DFT results

lithium nitrate in R-3c, no. 167, under uniaxial strain of +2.25% in the [11-20] direction by GW (G0W0@PBE) → calculated energy gap 6.7 eV
wurtzite gallium nitride by DFT-LDA → calculated energy gap 2.0 eV; vs experiment: band gap = 3.39 eV (bulk)
indium monoselenide, two-dimensional structure, isotropic in-plane strain of +0.75% by TPSS → calculated energy gap 1.5 eV
Zr4SSe5Te2 in Pm by r2SCAN+rVV10 → calculated energy gap 0.0 eV
Sr2BiTaO6 in Amm2, +3% shear strain between [001] and [100] by DFT (r2SCAN) → calculated energy gap 1.5 eV
BaNa2S2 in P-3m1 by DFT (PBE) → calculated energy gap 2.9 eV
Y2InGaO6 in P-6m2, no. 187, +2% isotropic strain within the (0001) plane by PBE0@PBE → calculated energy gap 4.6 eV
FeOCl-type zirconium nitride chloride by HSE06@PBE → calculated energy gap 3.1 eV; vs experiment: ZrNCl (R-3m): band gap = 3.0 eV